DFT results

HSE06 gives RbBe₂(BO₃)F₂ (R32) a calculated band gap Eg of 7.94 eV. In experiments on it, the optical gap is 8.18 eV (UV absorption edge).
GW (G0W0 from r2SCAN) predicts that Tl₃ScF₆ (Fm3̄m) has a calculated band gap Eg of 5.46 eV.
HSE06 gives PbAc₂S₄ (I4̄2d) a calculated band gap Eg of 2.94 eV.
r2SCAN+rVV10 gives PbSc₂Se₄ (Pnma) a calculated band gap Eg of 1.51 eV.
HSE06 gives LiEu(SO₄)₂ (P4̄n2) a calculated band gap Eg of 2.81 eV.
HSE06 predicts that Ba₄SrPu₃O₁₂ (Im3̄m) has a calculated band gap Eg of 1.28 eV.
HSE06 predicts that Ba(PF₆)₂ (P4̄m2) has a calculated band gap Eg of 10.10 eV.
r2SCAN gives Cr3CoRh4 (I4/mmm) a calculated band gap Eg of 0.00 eV.
HSE06 predicts that AgSc5Se8 (F-43m) has a calculated band gap Eg of 2.08 eV.
r2SCAN+rVV10 predicts that SrZnSb₂ (P4/nmm) has a calculated band gap Eg of 0.00 eV.
HSE06 gives Na₅Fe₂(CO₃)₂(PO₄)₂ (Pm) a calculated band gap Eg of 1.21 eV.
HSE06 gives AgTeF₅ (C2/c) a calculated band gap Eg of 2.41 eV.
HSE06 predicts that Ca₂GeAs₂ (P2₁/c) has a calculated band gap Eg of 0.88 eV.
HSE06 gives Na₂MgHfS₄ (P2/m) a calculated band gap Eg of 2.24 eV.
r2SCAN+rVV10 gives Ag2CdIBr3 (P1) a calculated band gap Eg of 2.05 eV.
HSE06 gives BaAgS₅ (C2/c) a calculated band gap Eg of 0.00 eV.
r2SCAN gives Cu2NpO4 (C2/m) a calculated band gap Eg of 0.00 eV.
HSE06 predicts that CsCrP2Se7 (C2) has a calculated band gap Eg of 2.42 eV.
HSE06 gives Ba₂CrS₃ (Pnma) a calculated band gap Eg of 1.06 eV.
HSE06 predicts that Cu₂GeTe₂Se (Imm2) has a calculated band gap Eg of 0.00 eV.
HSE06 predicts that La₁₂Ni₆O₂₅ (C222) has a calculated band gap Eg of 0.00 eV.
r2SCAN predicts that Ca₂Ni₄ZnGe₃ (P4̄m2) has a calculated band gap Eg of 0.00 eV.
HSE06 gives KH2Br (Pmmn) a calculated band gap Eg of 6.13 eV.
HSE06 predicts that VBr2 (P-3m1) has a calculated band gap Eg of 4.10 eV.